## corundum-type Ga₂O₃
r²SCAN+rVV10 results
electron density-of-states effective mass: 0.25 m₀
m*_e along the lightest axis: 0.26 m₀
largest principal value of the conduction-band effective mass tensor: 0.26 m₀
vertical energy gap from the conduction band edge to the next band up: 4.00 eV
DOS effective mass m_d* for holes: 6.87 m₀
effective hole mass m_h* along the direction of smallest mass: 1.86 m₀
measured: Ga2O3 (alpha (corundum, rhombohedral), R-3c): electron mass = 0.316 m_e (film, along c, infrared ellipsometry)

## ThCr2Si2-type BaRh₂As₂
GGA-PBE results
ΔH_f: -0.82 eV/atom